Simulation summary

Compound  Symmetry  Case  Functional  Remark  Cell volume per atom [A^3/atom]  experiment
GePb2O6  C222  -  DFT-PBE  -  22.8  -
ordered Mg0.5Hg0.25Zn0.25O  P4/mmm  -  MACE-MPA-0 (machine-learned potential)  -  11.5  -
Co3PdPt3  R3  -  revPBE  -  14.1  -
HgInGaTe4  I-4  -  DFT-PBE  -  35.9  -
TaNbN2  Imm2  -  PET-MAD-S 1.6 (machine-learned potential)  -  10.8  -
ordered Si0.25Ge0.75O2  Cmmm  -  RPBE  -  9.5  -
α-Ti2O3  -  +1.5% [0001] uniaxial strain  rVV10  -  10.7  unstrained Ti2O3 (R-3c): volume 10.44 Å³/atom (diffraction)
Ti3CN2  Cmmm  -  DFT-r2SCAN  -  9.7  -
NbW3Si8  C2/m  -  DFT-PBEsol  -  13.7  -
InGaS3  C2/m  -2% (100) biaxial strain  PET-OMat-S (machine-learned potential)  -  23.3  -
ordered W0.5Mo0.5Ge0.5Si1.5  P4mm  -1% (001) biaxial strain  DFT (LDA)  -  13.3  -
wurtzite CuI  -  -  MS2  -  26.8  volume 28.51 Å³/atom (diffraction)
Al2NP  R3m  -  r2SCAN+D3(BJ)  -  14.8  -
ordered Zr0.25Ti0.75O2  C222  -  GFN1-xTB (tight binding)  -  10.8  -
K3TaNb2O9  Cm  -  DFT-PBEsol  -  12.8  -
1T-TiS2  -  -  rev-vdW-DF2  -  18.6  volume 18.96 Å³/atom (diffraction)
rock-salt BaTe  -  -  DFT-r2SCAN  -  44.3  volume 42.62 Å³/atom (diffraction)
Ba4Sn3PbO12  Im-3m  -  DFT-PBE  -  15.1  -
cubic perovskite BaRuO3  -  -  revTPSS  doubtful  13.1  BaRuO3 (R-3m): volume 13.78 Å³/atom (diffraction)
PbMg5S3Se3  Cm  at 4 GPa  DFT-PBEsol  -  23.9  -
Sn3Cd3SeS2Te3  Cm  -  rVV10  -  27.9  -
ordered W0.5Mo0.5S2  P-6m2  under 0.5 GPa  GFN1-xTB (tight binding)  -  17.2  -
In3AlP3Sb  Pmm2  -  PET-OMAD-S (machine-learned potential)  -  26.1  -
Fe3Co2  Fmmm  -  MEAM (force field)  -  11.5  -